compound, symmetry, case, functional, result, expt.
PdNi2, P6_3/mmc, -, DFT (PBE), a-axis length 4.196 Å; lattice parameter c 5.030 Å; theoretical density 9.691 g/cm^3; mean nearest-neighbor separation 2.453 Å, -
cubic perovskite LaAlO3, -, (001) plane strained biaxially by +1%, PET-MAD-S 1.6 (machine-learned potential), atomic volume 10.9 Å³ per atom, unstrained LaAlO3 (Pm-3m): volume = 11.11 Å³/atom (diffraction)